DFT results

We ran B3LYP on Ba9SrTi10O30 in P4 (remark: of the electrons alone, at long wavelengths) and found that its refractive index n is 2.17 and its refractive index anisotropy (Δn) is 0.152.
We ran r²SCAN0 on scandium aluminate perovskite and found that its lattice constant a is 5.196 Å, its lattice parameter b is 7.161 Å and its c is 4.903 Å. When it is measured, a = 5.232, b = 7.204, c = 4.937 Å (diffraction, on the paper's own axes).
When potassium trimolybdate in C2/c is calculated with HSE06 (remark: of the electrons alone, at long wavelengths), the refractive index n is 1.69 and the refractive index anisotropy (Δn) is 0.0767.
We ran vdW-DF2 on Sr₃Cu₂Sc₂O₅S₂ in I4/mmm and found that its ΔEf is -2.68 eV per atom.
We ran PBE+D3 on monoclinic lanthanum vanadate (remark: without LO-TO splitting) and found that its highest Γ-point phonon frequency is 875 cm^-1. When it is measured, the highest zone-centre phonon is 881 cm⁻¹ (monazite, infrared).
We ran PBEsol on chalcopyrite copper gallium diselenide and found that its C33 is 96.3 GPa, its C44 is 42.2 GPa and its C66 is 42.9 GPa.
When H-phase Ti₂CS is calculated with LAK, the C33 is 374 GPa, the C44 is 159 GPa and the C66 is 124 GPa.
When tin selenohypodiphosphate in P2₁/c is calculated with vdW-DF-cx, the ΔEf is -0.24 eV per atom.
We ran rVV10 on corundum-type titanium(III) oxide and found that its calculated band gap is 0.00 eV. Experimentally, Ti2O3 (R-3c) has a band gap of 0.2 eV (corundum, 298 K).
When cubic potassium zinc fluoride (at the r²SCAN equilibrium geometry) is calculated with r²SCAN with independent particles and r²SCAN's gap, at long wavelengths, the refractive index n is 1.52 and the refractive index anisotropy (Δn) is 0.000. Measurements on it find a refractive index of 1.53 (at 589 nm).
We ran r²SCAN+rVV10, corrected for spin-orbit coupling on thallium(I) oxide in R3̄m and found that its ΔEf is -0.60 eV per atom. In the lab, Tl2O (R-3m) shows a formation enthalpy of -42.3 kcal/mol.
When zinc blende boron phosphide (at the r²SCAN equilibrium geometry) is calculated with mTASK, the calculated band gap is 1.71 eV. In experiments on it, the band gap is 2.2 eV (powder, optical spectroscopy).
When IrGe in Pnma is calculated with r²SCAN0, the ΔEf is -0.50 eV per atom. Experimentally, it has a formation enthalpy of -66.2 kJ/mol (by direct synthesis calorimetry).
We ran DD-RSH-CAM with spin-orbit coupling on chalcopyrite silver aluminum telluride (at the r2SCAN+rVV10 geometry) and found that its calculated band gap is 2.28 eV. Measurements on it find a band gap of 2.27 eV (300 K, room-temperature measurement quoted from Tell et al.).
When half-Heusler TiCoSb in F-43m is calculated with B3LYP, the calculated minimum vertical gap between the valence and conduction bands is 2.74 eV.
We ran PBEsol on Sm₂Mn₃Sb₄S₁₂ in C2/m (remark: 4f moments left out) and found that its m_spin(Mn) is 3.93 Bohr magnetons.